cubic La3Au3Bi4 (I-43d)
functional: HSE06 hybrid DFT
net magnetic moment μ: 0.00 μB/atom

monoclinic Li3Zn2SbO6 (C2/m)
functional: r2SCANh
net magnetic moment μ: 0.00 μB/atom

orthorhombic Ba2ScAlTe5 (Cmc21)
functional: r2SCAN+rVV10
net magnetic moment μ: 0.00 μB/atom

tetragonal LiBaTeF (P4/nmm)
functional: r2SCANh
net magnetic moment μ: 0.00 μB/atom

cubic CsTlPbBr6 (F-43m)
functional: r2SCAN meta-GGA
net magnetic moment μ: 0.00 μB/atom

monoclinic CsTaSe5 (P21)
functional: r2SCAN+rVV10
net magnetic moment μ: 0.00 μB/atom

orthorhombic Cr3NiSb4 (Fmm2)
functional: r2SCAN meta-GGA
net magnetic moment μ: 0.00 μB/atom

rhombohedral RaBaPbTeO6 (R3)
functional: HSE06 hybrid DFT
net magnetic moment μ: 0.00 μB/atom

tetragonal Ta4ReSi3 (I4/mcm)
functional: r2SCAN meta-GGA
net magnetic moment μ: 0.00 μB/atom

orthorhombic BaCaCu3O5 (Cmmm)
functional: r2SCAN meta-GGA
net magnetic moment μ: 0.00 μB/atom

FeIr4Al3 (Im-3m)
functional: r2SCAN meta-GGA
net magnetic moment μ: 0.00 μB/atom

rhombohedral CuHf2N3 (R-3m)
functional: r2SCAN meta-GGA
net magnetic moment μ: 0.00 μB/atom

TiCo3B2 (P6/mmm)
functional: DFT (PBE)
net magnetic moment μ: 0.00 μB/atom

cubic Fe3Co3Si2 (Pn-3m)
functional: r2SCAN meta-GGA
net magnetic moment μ: 1.38 μB/atom
experimental value: Fe1.5Co1.5Si (alloy, Fm-3m): saturation moment per atom = 1.405 μB (1.8 K, SQUID magnetometry)

tetragonal BaBeF4 (I41/a)
functional: r2SCAN0
net magnetic moment μ: 0.00 μB/atom

cubic Rh2NbGa (Fm-3m)
functional: r2SCAN meta-GGA
net magnetic moment μ: 0.28 μB/atom

CsKCoO3 (Ama2)
functional: r2SCAN+U
net magnetic moment μ: 0.00 μB/atom

rhombohedral HfN (R-3m)
functional: r2SCAN meta-GGA
net magnetic moment μ: 0.00 μB/atom

orthorhombic NbOF3 (Imm2)
functional: r2SCAN+D4
net magnetic moment μ: 0.00 μB/atom

tetragonal BeAs2 (I41/amd)
functional: r2SCAN meta-GGA
net magnetic moment μ: 0.00 μB/atom

monoclinic CaSO3 (P21/m)
functional: DFT (PBE)
net magnetic moment μ: 0.00 μB/atom

Th2Be (I4/mcm)
functional: r2SCAN meta-GGA
net magnetic moment μ: 0.00 μB/atom

trigonal Ba3CaSi2O8 (P-3m1)
functional: r2SCAN meta-GGA
net magnetic moment μ: 0.00 μB/atom

orthorhombic PbBiO4 (Cmmm)
functional: r2SCAN meta-GGA
net magnetic moment μ: 0.00 μB/atom